{"compound": "BaGa(BO3)F2", "space_group": "P63/m", "method": "DFT-r2SCAN", "clamped-ion permittivity ε∞ computed with the r2SCAN functional": 2.83}
{"compound": "tetragonal germanium dioxide", "method": "DFT-r2SCAN", "clamped-ion permittivity ε∞ computed with the r2SCAN functional": 4.01, "observed": "electronic permittivity = 4.1 (in the basal plane)"}
{"compound": "vaterite lutetium borate", "space_group": "C2/c", "method": "DFT-r2SCAN", "clamped-ion permittivity ε∞ computed with the r2SCAN functional": 3.39}
{"compound": "LiSr3AlSb2Se2", "space_group": "P21/c", "method": "DFT-r2SCAN", "clamped-ion permittivity ε∞ computed with the r2SCAN functional": 6.79}
{"compound": "NbXeF7", "space_group": "P-1", "method": "DFT-r2SCAN", "clamped-ion permittivity ε∞ computed with the r2SCAN functional": 2.41}
{"compound": "Ge5Te2S8", "space_group": "I-4", "method": "DFT-r2SCAN", "clamped-ion permittivity ε∞ computed with the r2SCAN functional": 6.01}
{"compound": "Ba3Sc2O6", "space_group": "I4/mmm", "method": "DFT-r2SCAN", "clamped-ion permittivity ε∞ computed with the r2SCAN functional": 3.99}
{"compound": "ZnBe3Te4", "space_group": "Pmn21", "method": "DFT-r2SCAN", "clamped-ion permittivity ε∞ computed with the r2SCAN functional": 7.09}
{"compound": "SrNb3F9", "space_group": "P-1", "method": "DFT-r2SCAN", "clamped-ion permittivity ε∞ computed with the r2SCAN functional": 3.04}
{"compound": "W12Po2Se11S11", "space_group": "Cm", "method": "DFT-r2SCAN", "clamped-ion permittivity ε∞ computed with the r2SCAN functional": 11.61}
{"compound": "GeSi8C9", "space_group": "P63cm", "method": "DFT-r2SCAN", "clamped-ion permittivity ε∞ computed with the r2SCAN functional": 6.72}
{"compound": "CuAl3PN5", "space_group": "P21", "method": "DFT-r2SCAN", "clamped-ion permittivity ε∞ computed with the r2SCAN functional": 4.90}
{"compound": "ZnBe2Se3", "space_group": "Cc", "method": "DFT-r2SCAN", "clamped-ion permittivity ε∞ computed with the r2SCAN functional": 5.86}
{"compound": "LiBaAlTe3", "space_group": "Cmcm", "method": "DFT-r2SCAN", "clamped-ion permittivity ε∞ computed with the r2SCAN functional": 6.35}
{"compound": "Ca2PN3", "space_group": "Cmce", "method": "DFT-r2SCAN", "clamped-ion permittivity ε∞ computed with the r2SCAN functional": 4.77}
{"compound": "Cd2In2Te5", "space_group": "C2", "method": "DFT-r2SCAN", "clamped-ion permittivity ε∞ computed with the r2SCAN functional": 8.30}
{"compound": "Ba2Cu2HfS5", "space_group": "C2/m", "method": "DFT-r2SCAN", "clamped-ion permittivity ε∞ computed with the r2SCAN functional": 7.23}
{"compound": "InSb3O6(PO4)2", "space_group": "P1", "method": "DFT-r2SCAN", "clamped-ion permittivity ε∞ computed with the r2SCAN functional": 3.68}
{"compound": "Mg9Zn2As4Te5", "space_group": "R-3m", "method": "DFT-r2SCAN", "clamped-ion permittivity ε∞ computed with the r2SCAN functional": 8.94}
{"compound": "TlGaF4", "space_group": "I4/mcm", "method": "DFT-r2SCAN", "clamped-ion permittivity ε∞ computed with the r2SCAN functional": 2.82}
{"compound": "indium gallium zinc oxide", "space_group": "R3m", "method": "DFT-r2SCAN", "clamped-ion permittivity ε∞ computed with the r2SCAN functional": 4.08, "observed": "ZnInGaO4 (phase not stated): electronic permittivity = 3.6"}
{"compound": "lead aluminate", "space_group": "Cm", "method": "DFT-r2SCAN", "clamped-ion permittivity ε∞ computed with the r2SCAN functional": 3.71}
{"compound": "delta-bismuth triborate", "method": "DFT-r2SCAN", "clamped-ion permittivity ε∞ computed with the r2SCAN functional": 4.15, "observed": "BiB3O6 (monoclinic, C2): electronic permittivity = 3.3 (single crystal, along c, 300 K, polarized IR reflectivity)"}
{"compound": "LiBaScS3", "space_group": "Cmcm", "method": "DFT-r2SCAN", "clamped-ion permittivity ε∞ computed with the r2SCAN functional": 5.68}